Within r²SCAN, the (100) surface of tetragonal SrHfIr₂Al [I4̄m2, #119] (12.7 Å thick film) is found to have a surface energy of 1.46 J/m². The (010) surface of Mg3SSe2 [Cc] (18.6 Å film) was studied in N12-SX, where its calculated band gap equals 4.04 eV. Within HSE06, a neutral Pd antisite on the Mg site (Pd_Mg) in trigonal MgZrPd [P31m, #157] (27-atom simulation cell) is found to have a density of states within about 0.4 eV of the Fermi level of 0.641 states/eV per atom. Within r²SCAN, a neutral Ga interstitial in Co2GaGe2 [P-3m1] (30-atom cell) is found to have a largest shift of a host atom of 0.279 Å. Within HISS, a neutral F vacancy (V_F) in rhombohedral BaCoF₆ [R3̄m, #166] (32-atom simulation cell) is found to have a calculated gap between filled and empty levels of 2.184 eV, a net spin moment of the cell of 19 μB and a largest spin moment on one atom of 3.680 μB. Within r2SCAN+rVV10, Cs2NaFeCl6 double perovskite [Fm-3m] is found to have a net magnetic moment of 0.50 μB per atom. A neutral Se self-interstitial (Seᵢ) in tetragonal Ni₃GeSe₄ [I4̄2m, #121] (32-atom cell, chemical potentials of the pure elements) was studied in HSE06 (remark: doubtful: it includes the strain energy of another functional's geometry), where its formation energy equals -0.95 eV. A Pt-on-Pd substitution (Pt_Pd) in tetragonal Ca₄PdAg [P4/mcc, #124] (1 in every 4 substituted) was studied in AM05, where its density of states within about 0.4 eV of the Fermi level equals 0.667 states/eV per atom. Cu2HgI4 [P-42m] was studied in HSE06 (remark: doubtful), where its calculated widest gap near the Fermi level equals 1.412 eV. As measured, Cu2HgI4 (I-42m) has a band gap of 1.96 eV (film, optical measurement). Within r²SCAN, the (112̄0) surface of rhombohedral Ba₂AgCu [R3m, #160] (9.2 Å thick film) is found to have a surface energy of 0.51 J/m². The (100) surface of orthorhombic Co₃Si [Pmmn, #59] (7.9 Å thick film) was studied in HSEsol, where its net magnetic moment equals 1.30 μB per atom. The (100) surface of tetragonal CaLa₄Te₅ [I4/mmm, #139] (9.0 Å thick film) was studied in r²SCAN, where its mean distance to the nearest neighbour equals 3.155 Å, its distance between the film's outermost nuclei equals 7.160 Å and its shortest distance between two atoms equals 3.045 Å. Within PBEsol, the (100) surface of tetragonal CrIr₂Rh [I4̄m2, #119] (3.8 Å thick film) is found to have a density of states within about 0.2 eV of the Fermi level of 1.328 states/eV per atom and a spin polarisation near the Fermi level of 27.17 %. The (111) surface of cubic Ca₆Mg₂N [Fm3̄m, #225] (5.9 Å thick film) was studied in HSE06, where its work function equals 3.29 eV. A sheet of HfSHBr [R3m] (2 layers) was studied in HSE06+D3 (remark: doubtful), where its ionization potential equals 7.21 eV. monoclinic La₂Zn₂AlIn [Cm, #8] was studied in r²SCAN, where its volume equals 24.3 Å³ per atom.